First-principles data

Q: What does WC give for tetragonal TaW6 [I4/mmm] (+1.5% (001) biaxial strain)?
A: The N(E) within ~0.2 eV of E_F is 0.364 states/eV per atom.

Q: What does r²SCAN give for trigonal Al2Cu [P-3m1] (+2% (0001) biaxial strain, out-of-plane dimension fixed)?
A: The lowest optical-branch frequency at the BZ center (negative for an imaginary mode) is 151.3 cm⁻¹.

Task: estimate the GGA-PBEsol result for monoclinic TaNb2N3 [Cm].
Answer: formation energy per atom -1.4 eV per atom

Task: estimate the HSE result for ScGe2SbTe5 [P3m1] (-3% biaxial strain in the (0001) plane).
Answer: calculated energy gap 0.5 eV

Q: What does GGA-PBEsol give for monoclinic TiPtPd2Si4 [Pm] (ε_[010] = -2%, uniaxial)?
A: The lattice parameter along the a axis is 5.577 Å, the b-axis length is 3.395 Å, the c lattice constant is 6.266 Å, the ρ_calc is 7.950 g/cm^3, the mean NN distance is 2.459 Å and the shortest bond length from Si to its first coordination sphere is 2.422 Å.

Q: What does GGA-PBEsol give for trigonal CoPdNi [P3m1] (+1.5% (11-20) biaxial strain)?
A: The N(E) within ~0.2 eV of E_F is 1.227 states/eV per atom, the Fermi-surface average of v_F is 3.030 10⁵ m/s, the electron spin polarization in an energy window around E_F is -71.03 %, the maximum site-projected spin moment is 1.825 μ_B, the E_strain is 6.367 meV atom⁻¹ and the mean biaxial stress (tension positive) is 5.701 GPa.

Q: What does GGA-PBEsol give for a 2D slab of HfZrSe4 (at the lattice parameters of HfZrS4) (remark: doubtful)?
A: The electron work function is 5.2 eV.

Task: estimate the GGA-PBE result for Sr2ZrNbO6 [P4/mmm].
Answer: formation energy per atom -3.0 eV per atom

Task: estimate the GFN1-xTB (tight binding) result for a 2D slab of C (both in-plane lattice constants changed by -1.5%).
Answer: E_strain 18.46 meV atom⁻¹ and average in-plane stress (tensile positive) -7.824 N/m

Q: What does GGA-PBEsol give for hexagonal InGaN2 [P63mc] (at 4 GPa)?
A: The conduction-band effective mass is 0.08 m₀.

Q: What does GGA-PBE give for orthorhombic Na2YTe2F [Cmmm]?
A: The calculated minimum direct band gap is 1.326 eV.

Q: What does PBE+D3(BJ) give for LiAgCSe3 [Cc] (at 6 GPa)?
A: The calculated energy gap is 0.7 eV.

Task: estimate the GGA-PBEsol result for Cs2PtCl4 [P4/mmm].
Answer: formation energy per atom -1.4 eV per atom

Task: estimate the LDA result for alpha-Li3Sb.
Answer: calculated minimum direct band gap 1.889 eV
Experiment gives Li3Sb (Fm-3m) a smallest direct gap of 3.1 eV (film, optical).

Task: estimate the MACE-MPA-0 (machine-learned potential) result for trigonal SnSiC2 [P3m1] (at the lattice parameters of PbSiC2).
Answer: K_0 104 GPa

Task: estimate the GGA-PBE result for tetragonal RbMnSb [P4/nmm] (+3% (001) biaxial strain).
Answer: magnetic moment per atom 0.0 μ_B/atom

Task: estimate the GFN1-xTB (tight binding) result for trigonal Ge5Si3 [P3m1] (ε_[11-20] = -2.4%, uniaxial).
Answer: E_strain 4.730 meV atom⁻¹ and σ (uniaxial, tension positive) -2.663 GPa

Q: What does r²SCAN give for delta′-NbN [P63/mmc] (ε_[0001] = +1%, uniaxial)?
A: The cell volume per atom is 11 Å³ per atom.
Experiment gives unstrained NbN (P63/mmc) a volume of 10.55 Å³/atom (diffraction).

Task: estimate the GGA-PBE result for delta-TaN.
Answer: ρ_calc 15.02 g/cm^3, mean NN distance 2.209 Å, lattice parameter along the a axis 4.418 Å and ⟨d_NN⟩ (Ta site, 6-fold coordination) 2.209 Å
Measurements on TaN (Fm-3m) find a density of 15.6 g/cm³ (δ, fcc) and a = 4.33 Å (cubic).

Q: What does RPBE give for hexagonal Ti6BiSb [P-6m2]?
A: The formation energy per atom is -0.2 eV per atom.

Q: What does r²SCAN give for MgCd7S6Se2 [P3m1]?
A: The ρ_calc is 4.642 g/cm^3, the mean NN distance is 2.544 Å, the lattice parameter along the a axis is 4.189 Å, the c lattice constant is 27.34 Å and the ⟨d_NN⟩ (Cd site, 4-fold coordination) is 2.576 Å.

Task: estimate the CHGNet 0.3.0 (machine-learned potential) result for alpha-WSnO4 (-1.2% (010) biaxial strain).
Answer: E_strain 2.289 meV atom⁻¹ and mean biaxial stress (tension positive) -2.056 GPa

Q: What does r²SCAN give for cubic Sn7C [P-43m] (-3% (001) biaxial strain)?
A: The cell volume per atom is 29 Å³ per atom.

Task: estimate the LDA result for rhombohedral BeZnS2 [R3m] (+2% (0001) biaxial strain).
Answer: conduction-band effective mass 0.41 m₀